## GaAl4N2As3 [I-4m2]
r2SCAN+D3(BJ) results
V/N: 17.0 Å^3/atom

## Cd2ZnSb2 [P3m1]
PBEsol results
V/N: 24.9 Å^3/atom

## CsNaOsO4 [I-4], +2% uniaxial strain along [001]
B1WC results
calculated E_g (direct): 2.414 eV

## Cd4Hf3SnO12 [P-1], +1.5% uniaxial strain along [001]
r²SCAN results
lowest photon energy hν with α ≥ 10 μm⁻¹: 4.177 eV
reflectivity R(λ = 589 nm): 13.68 %
n(589 nm): 2.174
k (589 nm): 0.000
n(193 nm): 2.572
k (193 nm): 1.063

## Sr2BiI [P4/mmm]
r²SCAN results
lowest q = 0 optical phonon frequency ν_opt (minus sign if imaginary): 39.55 cm-1

## EuLi4P3 [P4/mmm]
PBEsol results
remark: without LO-TO splitting
top zone-centre optical mode: 474 cm-1

## 2H-germanium carbide, -2.25% biaxial strain in the (0001) plane, other dimensions held
LDA (VWN) results
calculated E_g (direct): 3.538 eV

## Mg2Au2Ga [P4/mbm]
LDA results
V/N: 17.7 Å^3/atom

## ordered Hg0.4Zn0.6S0.4Te0.6 [R3m]
r²SCAN results
E_f: -0.43 eV per atom

## TlPbBr3 [R-3c]
PET-OMAD-S (machine-learned potential) results
V/N: 36.4 Å^3/atom

## UCoGa5 [P4/mmm]
BEEF-vdW results
V/N: 17.5 Å^3/atom
observed: volume 17.24 Å³/atom (diffraction)

## Pb4SnS5 [R-3m], +2.25% shear strain between [11-20] and [1-100]
SOGGA results
calculated bandgap energy: 0.00 eV
observed: unstrained Pb0.8Sn0.2S (alloy, Pnma): band gap 1.22 eV (295 K, diffuse reflectance)